Benchmark for clinoenstatite (MgSiO3) (P21/c)

Density
- calculated, derived from the RPA on the volume (on r²SCAN's orbitals): 3.21 g/cm³
- calculated, HSE06: 3.19 g/cm³
- calculated, PBEsol: 3.192 g/cm³
- calculated, r²SCAN0: 3.27 g/cm³
- calculated, r²SCAN: 3.21 g/cm³
- calculated, PBE: 3.083 g/cm³
- calculated, r²SCAN+rVV10: 3.24 g/cm³
- expt.: 3.2 g/cm³ (clinoenstatite)

Bulk modulus
- calculated, r²SCAN+rVV10: 126 GPa
- calculated, r²SCAN: 116 GPa
- expt.: 111 GPa (clinoenstatite, 300 K)
- expt.: 108.5 GPa (powder, synchrotron X-ray diffraction in a multi-anvil press)

Formation energy
- calculated, MACE-MPA-0 (machine-learned potential): -2.971 eV/atom
- calculated, r²SCAN+rVV10: -3.118 eV/atom
- calculated, r²SCAN: -3.069 eV/atom
- calculated, PBEsol: -2.92 eV/atom
- calculated, SevenNet-l3i5 (machine-learned potential): -2.806 eV/atom
- calculated, r²SCAN0: -3.13 eV/atom
- calculated, HSE06: -2.928 eV/atom
- calculated, PBE: -2.796 eV/atom
- expt.: -1549 kJ/mol, or -3.2103 eV/atom (formation enthalpy, low clinoenstatite, 298 K)
- expt.: -1550 kJ/mol, or -3.21 eV/atom (formation enthalpy, 298 K, Kubaschewski's thermochemical tables)
- expt.: -370.3 kcal/mol, or -3.212 eV/atom (formation enthalpy, clinoenstatite)